Sr2AlTaO6 (space group P4/mmm), +3.6% shear deformation between [001] and [100]
functional: PBE
ΔE vs. the undeformed cell: 5.477 meV/atom
stress in shear: 3.935 GPa

TiMo2C3 (space group P-6m2)
functional: SevenNet-l3i5 (machine-learned potential)
second-order elastic constant C44: 91.40 GPa
isotropic Poisson ratio (VRH): 0.333
longitudinal sound speed in the polycrystalline material: 8.243 km/s
S-wave velocity of the polycrystalline material: 4.121 km/s
θD from the mean sound velocity: 629.8 K

purple plague (AuAl2) (space group Fm-3m), +0.5% uniaxial strain along [111]
functional: r2SCAN
lowest ω_opt(Γ) (< 0 if imaginary): 228.1 cm^-1

Sr2ZrTiO6 (space group P4/mmm)
functional: PBEsol
V/N: 13 Å³ per atom

SiNi6Al (space group P4/mmm)
functional: PBE
D_calc: 7.644 g/cm^3
mean nearest-neighbour (NN) spacing: 2.474 Å
lattice constant a: 3.540 Å
length of lattice vector c: 7.060 Å
avg. NN distance at the Si site (12 neighbors): 2.477 Å

MnN2O6 (space group Pa-3), -2% [111] uniaxial strain
functional: PBEsol
lattice constant a: 7.623 Å
D_calc: 2.685 g/cm^3
mean nearest-neighbour (NN) spacing: 1.360 Å
minimum first-shell distance around N: 1.259 Å
first-shell N bond distance (max.): 1.260 Å
strain averaged over the two transverse directions: 0.576 %
measured: unstrained MnN2O6 (orthorhombic): density = 2.2 g/cm³ (298 K); unstrained MnN2O6 (Pa-3): a = 7.527 Å (diffraction)

LaPd2 (space group P6/mmm), under biaxial strain of +1% in the (0001) plane
functional: PBE
V/N: 23 Å³ per atom

V3CdN (space group Pm-3m)
functional: PBEsol
remark: doubtful
heat of formation: -0.5 eV atom⁻¹